formula, symmetry, system, theory, remark, top zone-centre optical mode [cm⁻¹], measured
Ge3Pb2Si, Cm, -, PET-MAD-S 1.6 (machine-learned potential), without LO-TO splitting, 365, -
Ca-La-Zn compound CaLa2Zn, P4/mmm, "+1.6% (100) biaxial strain, out-of-plane dimension fixed", PET-OMat-S (machine-learned potential), without LO-TO splitting, 130, -
alpha-krypton difluoride, -, at 4 GPa, r2SCAN+D3(BJ), without LO-TO splitting, 500, -
HLiTe, Ama2, -, DFT-LDA, without LO-TO splitting, 1939, -
Cu2CaSnSSe3, Cm, -, r2SCAN meta-GGA, without LO-TO splitting, 329, -
PdNiGe, P4/nmm, +0.75% biaxial strain in the (110) plane, PET-OMAD-S (machine-learned potential), without LO-TO splitting, 293, -
Al2B3N4Sb, Imm2, -, PET-OMAD-S (machine-learned potential), without LO-TO splitting, 976, -
zinc-blende indium phosphide, F-43m, "[110], [001] shear strain component = +3.6%", r2SCAN meta-GGA, without LO-TO splitting, 299, "InP (F-43m): highest zone-centre phonon 304 cm⁻¹ (at room temperature, by Raman scattering, on a single crystal)"
Ga3InP3Sb, Pm, "[010], [100] shear strain component = +4.5%", BEEF-vdW, without LO-TO splitting, 326, -
LuScAl4S8 (lutetium scandium aluminum sulfide), C2/m, lattice parameters set to LuScIn4S8 values, DFT (PBEsol), without LO-TO splitting, 292, -
CrB-type zirconium monosilicide, -, -, PET-OMAD-S (machine-learned potential), without LO-TO splitting, 394, -
Mg-Zr-Al compound Mg3Zr4Al, P4/mmm, -, DFT (PBEsol), without LO-TO splitting, 274, -
MgSe3Te2Zn4, R3m, -, DFT (PBEsol), without LO-TO splitting, 310, -
W-Ag-Ni compound WAgNi4, F-43m, -, EAM (force field), without LO-TO splitting, 405, -
manganese (Mn), R-3m, "(0001) biaxial strain, ε = -1%", DFT (PBEsol), without LO-TO splitting, 293, -
Ba-Mg-In compound Ba2MgIn3, Cm, -, SevenNet-l3i5 (machine-learned potential), without LO-TO splitting, 186, -
CsNaMg2Sb2 (cesium sodium magnesium antimonide), P-3m1, -, SevenNet-l3i5 (machine-learned potential), without LO-TO splitting, 199, -
AuBS2, I-42d, -, DFT-LDA, without LO-TO splitting, 629, -
zinc-blende magnesium sulfide, -, -, r2SCAN meta-GGA, without LO-TO splitting, 336, MgS (Fm-3m): highest zone-centre phonon 240 cm⁻¹ (infrared spectroscopy)
Ba2BrH3, P-3m1, "[11-20], [1-100] shear strain component = +1.5%", DFT (PBEsol), without LO-TO splitting, 903, -
Cd3ZnSe4 (cadmium zinc selenide), R3m, at 4 GPa, Stillinger-Weber (force field), without LO-TO splitting, 332, -
Ag2BiGaS4 (silver bismuth gallium sulfide), I-4, -, DFT (PBEsol), without LO-TO splitting, 322, -
NaH4WNS4, I-4, -, optPBE-vdW, without LO-TO splitting, 3188, -
Ca2PtNiGe2 (calcium platinum nickel germanide), P-4m2, -, HISS, without LO-TO splitting, 221, -